Crystal, Symmetry, Case, Method, Mean atomic volume [Å3/atom], experiment
WMo2VS8, Pmm2, +4.5% biaxial strain in the (001) plane, PBE+D3(BJ), 18.3, -
Si₄GeSn₃, #160, +1.6% biaxial strain in the (0001) plane, PBE, 27.1, -
In₅BN₆, #8, -, SevenNet-l3i5 (machine-learned potential), 13.9, -
hexagonal zinc telluride, #186, -, SevenNet-l3i5 (machine-learned potential), 29.7, volume 27.59 Å³/atom (diffraction)